Within PBEsol, Ru4Ge3Sn in No. 146 ((0001) biaxial strain, ε = +2.4%) is found to have a total energy per atom referenced to zero strain of 17.14 meV atom⁻¹ and an average in-plane stress (tensile positive) of 7.785 GPa. Within MACE-MPA-0 (machine-learned potential), SnHf3O8 in No. 115 is found to have a mean atomic volume of 11.4 Å³ per atom. In the lab, unstrained Ru2Mg3 (P4132) shows a volume of 16.68 Å³/atom (293 K, diffraction). Ru2Mg3 in No. 213 ((001) biaxial strain, ε = -1%) was studied in PBE, where its mean atomic volume equals 16.6 Å³ per atom. Within PBEsol, SiGe in No. 156 (uniaxially strained by +1.2% along [11-20]) is found to have a mean atomic volume of 21.6 Å³ per atom. Within PBE, GaZnFeCr in No. 99 is found to have a theoretical density of 7.498 g/cm3, a nearest-neighbor distance averaged over all atoms of 2.578 Å, an a of 3.096 Å, a c-axis length of 5.614 Å and a mean bond length between the Ga site and its 14 nearest neighbours of 2.765 Å. MoSiC2 in P3m1 (+3% uniaxial strain along [0001], other dimensions held) was studied in PBEsol (remark: without LO-TO splitting), where its top zone-centre optical mode equals 763 cm^-1. TiHfN2 in No. 187 was studied in SCAN (remark: doubtful), where its average Fermi velocity equals 4.235 10⁵ m/s. VNbTi2O8 in No. 12 (at p = 1.5 GPa) was studied in PBE, where its mean atomic volume equals 10.8 Å³ per atom. Bi3SbTe6 in Pm (+3% biaxial strain in the (001) plane) was studied in PBEsol+D3(BJ) (remark: doubtful: it includes the strain energy of another functional's geometry), where its total energy per atom referenced to zero strain equals 20.33 meV atom⁻¹. Within GFN1-xTB (tight binding), SnSi5 in No. 156 ((0001) biaxial strain, ε = -1%) (remark: without LO-TO splitting) is found to have a top zone-centre optical mode of 470 cm^-1. bismuth selenochloride in No. 62 was studied in LDA, where its CBM effective mass equals 0.29 m_e. As measured, TaB2 (P6/mmm) has a volume of 8.93 Å³/atom (diffraction). hexagonal tantalum diboride was studied in LDA, where its mean atomic volume equals 8.8 Å³ per atom.